DFT results

| Crystal | Symmetry | Case | Functional | Cell volume per atom [A^3/atom] | experiment |
|---|---|---|---|---|---|
| TlGa3AlAs5 | R3m | - | r²SCAN | 24.2 | - |
| ordered Sn0.125Si0.375Ge0.5 | P-43m | -2% biaxial strain in the (001) plane | MACE-MPA-0 (machine-learned potential) | 22.8 | - |
| tetragonal SrHfO3 | - | - | MACE-MPA-0+D3(BJ) (machine-learned potential) | 13.7 | - |
| ordered Si0.5Ge0.5O2 | P2_1 | - | SevenNet-0 (machine-learned potential) | 16.2 | - |
| ZrS2 | Pa-3 | - | PET-OMAD-S (machine-learned potential) | 20.6 | - |
| La2LuScO6 | Pm | - | GGA-PBEsol | 16.0 | - |
| SrTiN2 | P4/nmm | - | MACE-MPA-0+D3(BJ) (machine-learned potential) | 14.5 | - |
| MgZnSnO4 | Imma | +2.4% biaxial strain in the (001) plane | rigid-ion Morse (force field) | 11.3 | - |
| MgZn5O6 | Cm | -3% uniaxial strain along [100] | GGA-PBEsol | 11.7 | - |
| L12 AuCu3 | Pm-3m | - | GGA-PBE | 13.5 | volume 13.08 Å³/atom (diffraction) |
| ZnGa2 | P4/mmm | - | GGA-PBEsol | 17.0 | - |
| LiMn4O8 | R-3m | +2% uniaxial strain along [0001] | GGA-PBEsol | 10.8 | unstrained LiMn4O8 (P213): volume 10.42 Å³/atom (293 K, diffraction) |
| ScLuAl2O6 | I-42m | - | MACE-MPA-0 (machine-learned potential) | 9.7 | - |
| Y2CuO4 | I4/mmm | - | PET-OMat-S (machine-learned potential) | 12.6 | - |
| ScTaO4 | Cmmm | - | GGA-PBE | 12.2 | - |
| Cu5ZnO6 | P-3m1 | - | SevenNet-0 (machine-learned potential) | 9.7 | - |
| HfTi7Si8 | Pm | -0.5% uniaxial strain along [010] | r²SCAN | 15.0 | - |
| Fe3Co4Ni2Ga3 | P-3m1 | - | PET-OMat-S (machine-learned potential) | 11.8 | - |
| InAlN2 | Cm | - | r²SCAN | 12.8 | - |
| GeSi2N4 | Cc | - | SevenNet-0+D3(BJ) (machine-learned potential) | 10.1 | - |
| ordered In0.5Ga0.25Al0.25N | Pm | +2% uniaxial strain along [010] | r²SCAN | 13.3 | - |
| ordered SnSe0.5Te0.5 | R-3m | - | GGA-PBE | 30.6 | - |
| ordered SnZr0.5Hf0.5O3 | R3m | - | MACE-MPA-0 (machine-learned potential) | 15.2 | - |
| RhIrAl2 | P4/mmm | - | GGA-PBEsol | 13.3 | - |